{"formula": "cubic perovskite KPaO3", "xc": "DFT-HSE06", "calculated direct gap Eg^dir [eV]": 5.36}
{"formula": "copper magnesium indium selenide CuMg2InSe4", "sg": "Cm, No. 8", "xc": "DFT-HSE06", "calculated direct gap Eg^dir [eV]": 1.00}
{"formula": "ordered BeTe0.5S0.5", "sg": "I-42d, No. 122", "xc": "r2SCANh", "calculated direct gap Eg^dir [eV]": 3.12, "calculated E_gap with SO coupling [eV]": 2.99, "ρ [g/cm3]": 4.08, "formation energy ΔEcp relative to the most competing phases [meV atom⁻¹]": 73}
{"formula": "potassium yttrium telluride KYTe2", "sg": "R-3m, No. 166", "xc": "DFT-HSE06", "calculated direct gap Eg^dir [eV]": 3.02, "calculated E_gap with SO coupling [eV]": 1.66}
{"formula": "BaMg2Si2O7", "sg": "Cmcm, No. 63", "xc": "DFT-HSE06", "calculated direct gap Eg^dir [eV]": 6.25, "calculated E_gap with SO coupling [eV]": 6.06}
{"formula": "zinc aluminum telluride ZnAl2Te4", "sg": "I-4, No. 82", "xc": "DFT-HSE06", "calculated direct gap Eg^dir [eV]": 2.57}
{"formula": "InGeSe3", "sg": "P-31m, No. 162", "xc": "DFT-HSE06", "calculated direct gap Eg^dir [eV]": 1.72, "calculated E_gap with SO coupling [eV]": 1.19}
{"formula": "Zn2GeTe4", "sg": "I-42m", "xc": "DFT-HSE06", "calculated direct gap Eg^dir [eV]": 1.62}
{"formula": "lithium uranium oxide Li2UO4", "sg": "Pnma, No. 62", "xc": "DFT-HSE06", "calculated direct gap Eg^dir [eV]": 4.04}
{"formula": "Bi3AsTe6", "sg": "R3m", "xc": "DFT-HSE06", "calculated direct gap Eg^dir [eV]": 0.50, "calculated E_gap with SO coupling [eV]": 0.00}
{"formula": "Zn2ScSbO6", "sg": "R3, No. 146", "xc": "DFT-HSE06", "calculated direct gap Eg^dir [eV]": 4.50, "calculated E_gap with SO coupling [eV]": 4.49}
{"formula": "BaAl(BO3)F2", "sg": "P63/m, No. 176", "xc": "DFT-HSE06", "calculated direct gap Eg^dir [eV]": 8.52, "calculated E_gap with SO coupling [eV]": 8.30, "expt.": "BaAl(BO3)F2 (P-62c): optical gap = 7.52 eV (UV absorption edge)"}
{"formula": "potassium strontium niobium chloride K2SrNb6Cl18", "sg": "R-3, No. 148", "xc": "DFT-HSE06", "calculated direct gap Eg^dir [eV]": 1.64, "calculated E_gap with SO coupling [eV]": 1.62, "ρ [g/cm3]": 3.33, "formation energy ΔEcp relative to the most competing phases [meV atom⁻¹]": -6}
{"formula": "indium tin iodide InSn2I5", "sg": "I4/mcm, No. 140", "xc": "DFT-HSE06", "calculated direct gap Eg^dir [eV]": 2.01, "calculated E_gap with SO coupling [eV]": 1.72}
{"formula": "AgAlP2Se6", "sg": "C2, No. 5", "xc": "HSE06+D3", "calculated direct gap Eg^dir [eV]": 2.43, "calculated E_gap with SO coupling [eV]": 2.04, "ρ [g/cm3]": 5.01, "formation energy ΔEcp relative to the most competing phases [meV atom⁻¹]": -63, "expt.": "AgAlP2Se6 (monoclinic): band gap = 2.42 eV"}
{"formula": "hexagonal BiPO4", "sg": "P3121", "xc": "DFT-HSE06", "calculated direct gap Eg^dir [eV]": 5.94, "calculated E_gap with SO coupling [eV]": 4.99, "ρ [g/cm3]": 5.47, "formation energy ΔEcp relative to the most competing phases [meV atom⁻¹]": -88, "expt.": "density = 5.534 g/cm³ (ximengite, X-ray); BiPO4 (P21/c): band gap = 4.49 eV (powder, diffuse reflectance)"}
{"formula": "calcium silver oxide CaAg2O4", "sg": "I41/a, No. 88", "xc": "DFT-HSE06", "calculated direct gap Eg^dir [eV]": 2.61}
{"formula": "chalcopyrite ZnSnAs2", "xc": "r2SCAN+rVV10", "calculated direct gap Eg^dir [eV]": 0.38, "expt.": "band gap = 0.7 eV (polycrystal, thermal gap from Arrhenius slope of high-temperature conductivity)"}
{"formula": "magnesium beryllium telluride MgBe2Te3", "sg": "Cc, No. 9", "xc": "DFT-HSE06", "calculated direct gap Eg^dir [eV]": 3.11, "calculated E_gap with SO coupling [eV]": 2.48}
{"formula": "Bi2TeS2", "sg": "R3m, No. 160", "xc": "r2SCANh", "calculated direct gap Eg^dir [eV]": 1.54, "calculated E_gap with SO coupling [eV]": 0.68, "ρ [g/cm3]": 6.77, "formation energy ΔEcp relative to the most competing phases [meV atom⁻¹]": 23}
{"formula": "calcium hafnium oxide Ca6HfO8", "sg": "Fm-3m, No. 225", "xc": "DFT-HSE06", "calculated direct gap Eg^dir [eV]": 5.85}
{"formula": "Pb2CdTeO6", "sg": "P21/c", "xc": "DFT-HSE06", "calculated direct gap Eg^dir [eV]": 3.51}
{"formula": "Se2O5", "sg": "P21/c, No. 14", "xc": "DFT-HSE06", "calculated direct gap Eg^dir [eV]": 4.68, "calculated E_gap with SO coupling [eV]": 4.67}
{"formula": "lanthanum scandium oxide La3ScO6", "sg": "P21/c, No. 14", "xc": "DFT-HSE06", "calculated direct gap Eg^dir [eV]": 5.92}
{"formula": "monazite LaCrO4", "xc": "DFT-HSE06", "calculated direct gap Eg^dir [eV]": 2.38, "calculated E_gap with SO coupling [eV]": 2.31}
{"formula": "defect chalcopyrite CdAl2Se4", "sg": "I-4", "xc": "DFT-HSE06", "calculated direct gap Eg^dir [eV]": 3.13, "calculated E_gap with SO coupling [eV]": 3.00, "expt.": "band gap = 2.95 eV (single crystal, 295 K, transmittance and reflectance), band gap = 3.08 eV (13 K, optical energy gap)"}
{"formula": "magnesium molybdenum oxide Mg3MoO6", "sg": "R3, No. 146", "xc": "DFT-HSE06", "calculated direct gap Eg^dir [eV]": 4.02}
{"formula": "copper niobium oxide CuNbO3", "sg": "Cmcm, No. 63", "xc": "DFT-HSE06", "calculated direct gap Eg^dir [eV]": 1.31, "ρ [g/cm3]": 6.17, "formation energy ΔEcp relative to the most competing phases [meV atom⁻¹]": 142, "expt.": "CuNbO3 (C2/m): smallest direct gap = 2.09 eV (powder, diffuse reflectance)"}
{"formula": "orthorhombic BaCu2S2", "xc": "DFT-HSE06", "calculated direct gap Eg^dir [eV]": 2.07, "calculated E_gap with SO coupling [eV]": 2.07, "expt.": "band gap = 2.3 eV (α)"}
{"formula": "thallium iron molybdenum oxide TlFeMo2O8", "sg": "Pnma, No. 62", "xc": "r2SCAN+U+rVV10", "calculated direct gap Eg^dir [eV]": 2.73}
{"formula": "Zn2InPN4", "sg": "Pmn21", "xc": "DFT-HSE06", "calculated direct gap Eg^dir [eV]": 2.85, "calculated E_gap with SO coupling [eV]": 2.85, "ρ [g/cm3]": 6.00, "formation energy ΔEcp relative to the most competing phases [meV atom⁻¹]": -4}
{"formula": "hafnium titanium oxide Hf2TiO6", "sg": "P42/mnm, No. 136", "xc": "DFT-HSE06", "calculated direct gap Eg^dir [eV]": 4.36}